DFT results

crystal	symmetry	case	experimental value	method	result
tetragonal perovskite PbTiO₃	-	uniaxial [001] strain of -0.8%	unstrained PbTiO3 (P4mm): volume = 12.63 Å³/atom (diffraction)	PET-OMat-S (machine-learned potential)	volume per atom 14.0 Å³ per atom
trigonal Ba₃HfTi₂O₉	P3̄m1	-	-	MACE-MPA-0 (machine-learned potential)	bulk modulus 163 GPa